Simulation summary

cubic Hf3N4 (I-43d) was studied in GLLB-SC, where its hole effective mass (harmonic mean over directions) equals 0.505 m_0.
PtPdNi2Si4 (Pm) (+1.5% [010] uniaxial strain, lateral dimensions fixed) was studied in DFT-PBE, where its near-Fermi-level density of states (DOS, window half-width ≈ 0.2 eV) equals 0.273 states/eV per atom, its strain energy Es equals 1.999 meV atom⁻¹ and its applied uniaxial stress (σ > 0 for tension) equals 3.077 GPa.
Within mBJ, LaLuTa2O8 (P2) (remark: doubtful) is found to have a hole effective mass (harmonic mean over directions) of 5.046 m_0.
Ga2AlPAs2 (Pm) (-1% biaxial strain in the (001) plane) was studied in SevenNet-0 (machine-learned potential), where its strain energy Es equals 1.760 meV atom⁻¹ and its mean in-plane stress σ∥ (positive = tensile) equals -1.268 GPa.
NaTl-type LiCd (Fd-3m) was studied in DFT-r2SCAN, where its lowest optical phonon frequency at Γ (imaginary shown as negative) equals 114.6 cm^-1.
NaSrIn3P4 (P-43m) was studied in PBE+D4 (remark: doubtful), where its lowest optical phonon frequency at Γ (imaginary shown as negative) equals 59.87 cm^-1.
Sn3Si2 (Cm) (-2% biaxial strain in the (001) plane) was studied in DFT-PBEsol, where its cell volume per atom equals 27.5 Å³ per atom.
AgSbTe2 (R-3m) was studied in HSE06+D3(BJ), where its theoretical electronic band gap equals 0.00 eV. Experimentally, AgSbTe2 (alloy, Fm-3m) has an optical gap of 0.38 eV (295 K, infrared diffuse reflectance onset).
Within HSE06@PBE, SnSi7C8 (P3m1) (uniaxial strain ∥ [0001]: -2%) is found to have a theoretical min. direct gap of 3.710 eV.
TiNb2MoN4 (P3m1) was studied in DFT-r2SCAN, where its cell volume per atom equals 10.4 Å³ per atom.
Nb2Mo3 (C2/m) (uniaxial strain ∥ [100]: +1%) was studied in DFT-r2SCAN, where its cell volume per atom equals 16.5 Å³ per atom.
Within PET-OMAD-S (machine-learned potential), BaIn2 (P4/nmm) is found to have a C44 of 8.33 GPa, a Poisson's ratio (Voigt–Reuss–Hill average) of 0.302, a longitudinal acoustic velocity (polycrystalline average) of 2.677 km/s, a polycrystalline shear wave velocity of 1.426 km/s and an elastic-constant Debye temperature TD of 147.6 K.
CuMnO2 (P-1) was studied in DFT-PBEsol, where its longest Cu bond length in the first coordination shell equals 1.824 Å.
A sheet of BN was studied in DFT-r2SCAN, where its conduction band minimum below the vacuum level equals 0.81 eV.
Within DFT-PBE, TiS (P-6m2) (uniaxial strain ∥ [0001]: +2%) is found to have a cell volume per atom of 15.0 Å³ per atom. In the lab, unstrained TiS (R-3m) shows a volume of 14.86 Å³/atom (diffraction).
CdZrO2Br2 (P4mm) was studied in PBE+D3(BJ), where its unit-cell edge length a equals 3.685 Å, its unit cell dimension c equals 8.417 Å, its density equals 5.744 g/cm3, its mean nearest-neighbor separation equals 2.439 Å, its shortest Zr–X distance (X in the first shell) equals 2.045 Å and its longest Zr bond length in the first coordination shell equals 2.045 Å.
Within DFT-PBE, W2Ti2S3Se5 (Pm) (remark: doubtful: it includes the strain energy of another functional's geometry) is found to have an enthalpy of formation of -0.81 eV atom⁻¹.
Within DFT-PBEsol, TiNbSi4 (F222) (+0.75% uniaxial strain along [001]) is found to have a near-Fermi-level density of states (DOS, window half-width ≈ 0.2 eV) of 0.262 states/eV per atom and an applied uniaxial stress (σ > 0 for tension) of 3.075 GPa.
Within DFT-PBEsol, Ni2SiO4 spinel is found to have an enthalpy of formation of -1.58 eV atom⁻¹. Measurements on it find a formation enthalpy of -1390 kJ/mol (powder, 298.15 K).
Within rev-vdW-DF2, Pb2SSe (Pmn2_1) is found to have a theoretical electronic band gap of 0.33 eV. Experimentally, PbS0.5Se0.5 (alloy, Fm-3m) has a band gap of 0.33 eV (300 K).
Within DFT-PBE, BaSrTiPbO6 (Pmm2) ((001) plane strained biaxially by +1.6%) is found to have a strain energy Es of 4.972 meV atom⁻¹ and a mean in-plane stress σ∥ (positive = tensile) of 3.365 GPa.
Within DFT-PBEsol, NbO (Pm-3m) ((001) plane strained biaxially by +2%) is found to have a density of 7.134 g/cm3, a mean nearest-neighbor separation of 2.099 Å, a shortest Nb–X distance (X in the first shell) of 2.080 Å, a longest Nb bond length in the first coordination shell of 2.138 Å and a strain perpendicular to the (001) plane of -0.721 %. Experimentally, unstrained NbO (Pm-3m) has a density of 7.26 g/cm³ (293 K).
Within PET-OMat-S (machine-learned potential), WMoN2 (P-3m1) (+3% biaxial strain in the (0001) plane) is found to have a cell volume per atom of 10.6 Å³ per atom.
K2Se (Fm-3m) (at the lattice parameters of K2S) was studied in DFT (LDA) (remark: without LO-TO splitting), where its highest-frequency Γ mode without LO–TO splitting equals 163 cm^-1.